{"compound": "In5S5Cl", "space_group": "P21/m", "method": "PET-MAD-S 1.6 (machine-learned potential)", "volume [Å³/atom]": 24, "expt.": "volume = 23.65 Å³/atom (diffraction)"}
{"compound": "CdZnSeTe", "space_group": "No. 160", "method": "Stillinger-Weber (force field)", "volume [Å³/atom]": 28}
{"compound": "WNbCo6", "space_group": "No. 187", "method": "PBE", "volume [Å³/atom]": 12}
{"compound": "SiSn", "space_group": "No. 216", "method": "MS2", "volume [Å³/atom]": 27}
{"compound": "HfSnS4", "space_group": "No. 164", "method": "PBE+D3(BJ)", "volume [Å³/atom]": 22}
{"compound": "low cristobalite (silica)", "method": "Tersoff (force field)", "volume [Å³/atom]": 15, "expt.": "volume = 14.35 Å³/atom (diffraction)"}
{"compound": "Re2S3Se", "space_group": "No. 156", "system": "at 1.5 GPa", "method": "r²SCAN+D3(BJ)", "volume [Å³/atom]": 18}
{"compound": "LiI (lithium iodide)", "space_group": "No. 225", "method": "PBE", "volume [Å³/atom]": 27, "expt.": "volume = 27.00 Å³/atom (diffraction)"}